Within PET-OMAD-S (machine-learned potential), hexagonal MoP (remark: without LO-TO splitting) is found to have a highest zone-center phonon of 402 cm-1. As measured, it has a highest zone-centre phonon of 409 cm⁻¹ (single crystal, Raman at room temperature).
Within GGA-PBEsol, Li4Se3S (space group P3m1) (+5.4% shear strain between [0001] and [11-20]) (remark: without LO-TO splitting) is found to have a highest zone-center phonon of 343 cm-1.
CrB-type NbB (space group Cmcm) (+1.5% biaxial strain in the (010) plane) was studied in r²SCAN+SOC, where its volume equals 12 Å³/atom. In the lab, unstrained NbB (Cmcm) shows a volume of 11.39 Å³/atom (diffraction).
Within GGA-PBEsol, RbNa2H3 (space group Immm, no. 71) (-0.75% strain applied along the [001] axis) is found to have a volume of 18 Å³/atom.
CaMgRh2N2 (space group Fmmm) was studied in GGA-PBEsol, where its lattice constant a equals 7.437 Å, its lattice constant b equals 7.445 Å, its lattice constant c equals 12.28 Å, its density equals 5.828 g/cm³ and its mean distance to the nearest neighbour equals 2.023 Å.
Nb4AlGeC2 (space group P-6m2, no. 187) was studied in GGA-PBEsol, where its volume equals 14 Å³/atom.
MgZnCdBeSe4 (space group I-4, no. 82) was studied in GGA-PBEsol, where its formation energy equals -0.8 eV/atom.
TiVSi (space group P4/nmm, no. 129) (+2% uniaxial deformation along [100], cell otherwise fixed) was studied in r2SCAN meta-GGA, where its lowest optical phonon at the zone centre (negative if imaginary) equals 161.5 cm⁻¹.